| compound | symmetry | case | experiment | functional | remark | result |
|---|---|---|---|---|---|---|
| In2Zr4N5 | P-3m1 | - | - | r2SCAN | - | mass per unit volume 6.69 g/cm^3; energy relative to competing phases 57 meV per atom; cohesive energy 6.13 eV/atom; density of states at the Fermi energy 0.22 per eV per atom |
| thorium nitride chloride (ThNCl) | P4/nmm | - | band gap 3.79 eV (UV-vis diffuse reflectance) | TASK | - | theoretical energy band gap 3.38 eV |
| AgMg2InTe4 | Pc | - | - | r2SCAN | - | V/N 34.0 Å3/atom |
| Na2SiTeO6 | P-1 | gap: HSE06 | - | the Bethe-Salpeter equation (on r2SCAN's bands, from HSE06's gap) | - | first bright exciton energy (based on the HSE06 gap) 3.90 eV |
| Tl2CdO2Cl4 | Cm | - | - | HSE06 | - | theoretical energy band gap 2.01 eV |
| LaCCl | C2/m | - | - | r2SCAN+rVV10 | - | E_f -1.54 eV/atom |
| Ti on nitride planes Al·Al·Al·Al·Al·Al·Al·Al·Al·Al·Al·Al·Al on GaN at −2.4% strain, In in channel plane 2 | - | - | - | Our DFT code (PBE) | planes in order from the GaN | 2DEG sheet density 36.7 10¹²/cm²; average barrier height 1.71 eV; minimum nitride-plane buckling Δz_min 0.60 Å; 2DEG depth 3.72 Å; sub-band splitting 1.09 eV |
| Pb2LaO3I | Pmma | - | - | HSE06+D3 | - | magnetic moment 0.00 μB/atom |
| LiScC | P4/nmm | - | - | r2SCAN | - | shear modulus G 75 GPa; Young's modulus 180 GPa |
| ThOsIrAsP(001) | P4/nmm | - | - | PET-MAD, on structures that it relaxed and DFT didn't | on the Th side of (001), with the saddle 0.77 eV below the gas | energy barrier for dissociating gaseous N2 on the surface from a machine learning force field (MLFF), with structures optimised by the same model 0.00 eV |
| CaSc2Se4 | Pnma | - | - | r2SCAN+rVV10 | - | V/N 23.5 Å3/atom |
| RbLaO2 | R-3m | - | volume 19.82 Å³/atom (diffraction) | r2SCAN | - | V/N 19.8 Å3/atom |
| zinc orthophosphate (Zn3(PO4)2) | P-1 | - | - | r2SCAN | - | magnetic moment 0.00 μB/atom |
| Nb3Os2CuSn3 | P-62m | (10-11) surface | - | r2SCAN | - | surface energy per unit area 1.23 J/m^2 |
| La2Ni2Cd(100) | P4/mbm | NM calculation | - | r2SCAN+rVV10 | - | workfunction 2.64 eV |
| Ho2MgNi2 | P4/mbm | H interstitial defect | - | r2SCAN | 4f moments left out | binding energy of a single interstitial H atom 0.58 eV; partial atomic volume of a single added H atom -1.3 Å3; net cell magnetic moment change ΔM for one added H atom 0.00 Bohr magnetons |
| ScCu2Al | Fm-3m | - | - | r2SCAN | - | theoretical energy band gap 0.00 eV |
| HfMo (B2) (Mo richness: 0.7) | - | - | - | VASP (PBEsol) | - | area fraction of {100} facets 99.0 %; ⟨Φ⟩ 3.51 eV; mean surface stress τ 0.662 N/m |
| GeSi grown at 900 °C with 39% Si and Al doping of 10^19.9 cm⁻³ | - | - | - | VASP (PBEsol with hybrid band edges) | - | log10 p (cm^-3) 19.90; log10 of the solubility limit in cm⁻³ 20.00; supersaturation in energy terms -0.0519 eV |
| GdOCl | P-6m2 | - | - | r2SCAN | - | magnetic moment 0.00 μB/atom |
| sodium-doped ZnSe with a dopant concentration of 10^17.05 cm⁻³, grown at 720 °C and anion share 1 | - | - | - | VASP (PBEsol with hybrid band edges) | - | acceptor ionisation energy 0.0820 eV; log₁₀(compensating charge density/cm⁻³) 16.64 |
| YBiO2Br2 | P21/m | - | - | r2SCAN | - | magnetic moment 0.00 μB/atom |
| rock-salt strontium sulfide | Fm-3m | - | band gap 4.1 eV (298 K) | HSE06 | - | theoretical energy band gap 3.47 eV |
| Zn2ThGe4O12 | P4/nbm | - | - | HSE06 | - | E_f -2.04 eV/atom |
| Na2PbZnO4 | P2/m | - | - | r2SCAN+rVV10 | - | magnetic moment 0.00 μB/atom |
| Ba4Pd5P3 | P1 | (100) surface | - | r2SCAN | - | surface energy per unit area 0.59 J/m^2 |
| Sr2BiF | P4/mmm | - | - | r2SCAN+rVV10 | - | E_f -2.23 eV/atom |
| Cs2CaHf11N16 | P-3m1 | no spin | - | r2SCAN | - | V/N 15.6 Å3/atom |
| PbZrS3 | Pnma | - | volume 23.63 Å³/atom (diffraction) | r2SCAN | - | V/N 24.6 Å3/atom |
| MoTe2, doped with 10^18.5 cm⁻³ Sb, grown at 650 °C with anion share 0 | - | - | - | VASP (PBEsol with hybrid band edges) | an upper limit | log₁₀(compensating charge density/cm⁻³) 12 |
| W4MoC5 | R-3m | - | - | r2SCAN | - | V/N 10.4 Å3/atom |
| Lu4YON4 | I4/m | - | - | PBE | - | mass per unit volume 10.51 g/cm^3; cohesive energy 6.53 eV/atom; density of states at the Fermi energy 0.14 per eV per atom |